## ordered Hf0.5Ti0.5Pd2 (Pmma)
PET-OMat-S (machine-learned potential) results
remark: doubtful: it relaxed to a cell whose proportions differ from the given one's by over 8%
average volume per atom: 16 Å^3/atom

## Mo5Co (Cmmm)
MACE-MPA-0 (machine-learned potential) results
remark: without LO-TO splitting
highest Γ-point phonon frequency: 211 cm^-1

## C12H10CuN12 (P-1), -1.5% equibiaxial strain in (001)
PET-OMat-S+D3(BJ) (machine-learned potential) results
average volume per atom: 11 Å^3/atom
experiment: unstrained C12H10CuN12 (P-1): volume = 10.92 Å³/atom (293 K, diffraction)

## B4PBiSb2 (Pmm2)
HSE12s results
calculated min. direct gap: 0.517 eV